First-principles data

Within PBE, anatase-type zirconia (-2.25% [001] uniaxial strain, lateral dimensions fixed) is found to have a mean electronic relative permittivity of 4.423, a long-wavelength refractive index (mean over directions) of 2.103 and a birefringence (extraordinary less ordinary index) of -0.052. As measured, unstrained ZrO2 (baddeleyite, P21/c) has a size of the birefringence of 0.07 (greatest minus least index). As measured, unstrained ZrO2 (phase not stated) has an electronic permittivity of 4.8 (refractive index squared) and a refractive index of 2.13. VWO5 [I4mm] (at 20 GPa) was studied in PBE, where its density of states within about 0.2 eV of the Fermi level equals 0.273 states/eV per atom. rhombohedral AlB₅N₆ [R32] (+2% biaxial strain in (0001), no Poisson relaxation) was studied in PBE+D3(BJ), where its theoretical band gap equals 3.6 eV. Within WC, rhombohedral AgAuCd₂Bi₂ [R3m] (biaxially strained by -1% in the (0001) plane) is found to have a density of states within about 0.2 eV of the Fermi level of 0.359 states/eV per atom. Within HSE03, hexagonal germanium selenide (GeSe) [P6₃mc] is found to have a theoretical smallest direct gap of 1.542 eV. When GeSe (orthorhombic layered, Pnma) is measured, the smallest direct gap is 1.21 eV (300 K, photoreflectance). Within PBE, tetragonal CZTS (Cu₂ZnSnS₄) [I4̄2m] (+2.4% biaxial strain in (100), no Poisson relaxation) is found to have a mean distance to the nearest neighbour of 2.381 Å, a shortest distance from Cu to its first shell of neighbours of 2.355 Å and a longest distance from Cu to its first shell of neighbours of 2.357 Å. Within LDA, rock-salt potassium bromide (at 3 GPa) is found to have a volume of 29 Å³ per atom. In the lab, KBr (Fm-3m) at ambient pressure shows a volume of 35.94 Å³/atom (diffraction). Within PBE, orthorhombic CuNiF₄ [Cmmm] (-1.5% uniaxial strain parallel to [100]) (remark: doubtful) is found to have a longest distance from F to its first shell of neighbours of 2.108 Å and a mean transverse strain of 0.371 %.